Computed values

hybrid DFT (HSE06) run on Na₂WO₄ in I4̄2d, tetragonal finished: atomic volume = 17.2 Å3/atom [lab value: Na2WO4 (Fd-3m): volume = 13.59 Å³/atom (298 K, diffraction)]
DFT (r2SCAN) run on Cs₂MnSnCl₆ in Fm3̄m, cubic finished: atomic volume = 30.3 Å3/atom
DFT (r2SCAN) run on Co2Fe3O6 in C2/m finished: atomic volume = 10.1 Å3/atom
DFT (r2SCAN) run on hexagonal perovskite CsMgCl₃ finished: atomic volume = 28.6 Å3/atom
r2SCAN+U run on SrCo₂V₂O₈ in I4₁cd, tetragonal finished: atomic volume = 12.2 Å3/atom
DFT (PBE) run on RuRh₂Pd₅ in R3̄m, rhombohedral finished: atomic volume = 14.8 Å3/atom
DFT (PBE) run on Rb4Te in Pm-3m finished: atomic volume = 74.8 Å3/atom
DFT (PBE) run on K₃Fe₂O₃(PO₄) in P1, triclinic finished: atomic volume = 17.3 Å3/atom
HSEsol run on cubic RbPbBr3 in Pm-3m finished: atomic volume = 40.4 Å3/atom
DFT (r2SCAN) run on LaCr12B6 in C2/m finished: atomic volume = 10.8 Å3/atom
DFT (PBE) run on Ni3Si5B in P3m1 finished: atomic volume = 12.4 Å3/atom
r2SCAN+U run on Cs₂Mn₂O₅ in I2₁3, cubic finished: atomic volume = 20.5 Å3/atom
DFT (r2SCAN) run on Na₂AuAs in Cmcm, orthorhombic finished: atomic volume = 22.4 Å3/atom
DFT (r2SCAN) run on Fe₂Co₃IrSi₂ in P4̄m2, tetragonal finished: atomic volume = 11.7 Å3/atom
DFT (r2SCAN) run on NaEu₂SbO₆ in R3, rhombohedral finished: atomic volume = 13.8 Å3/atom
r2SCAN+rVV10 run on MnRhAs in P6̄2m, hexagonal finished: atomic volume = 14.8 Å3/atom [lab value: volume = 15.02 Å³/atom (diffraction)]
r2SCAN+U run on LiGeSbO₄ in P2₁, monoclinic finished: atomic volume = 14.6 Å3/atom
rev-vdW-DF2 run on GeS₂ in P4₂/nmc, tetragonal finished: atomic volume = 22.3 Å3/atom [lab value: GeS2 (I-42d): volume = 22.88 Å³/atom (diffraction)]
r2SCAN+rVV10 run on Rb₂Te in P3̄m1, trigonal finished: atomic volume = 43.6 Å3/atom
DFT (PBE) run on RhPd2Pt6 in Immm finished: atomic volume = 15.4 Å3/atom
DFT (r2SCAN) run on Ag₂AcBS₄ in I4̄2m, tetragonal finished: atomic volume = 20.2 Å3/atom
r2SCAN+U run on Ca₄NiO₅ in R3̄m, rhombohedral finished: atomic volume = 12.7 Å3/atom
DFT (PBE) run on U₇Pb₂B₁₀ in P3̄m1, trigonal finished: atomic volume = 13.9 Å3/atom
r2SCAN+rVV10 run on LiBa₂Cd₂Bi₄ in Cmce, orthorhombic finished: atomic volume = 30.7 Å3/atom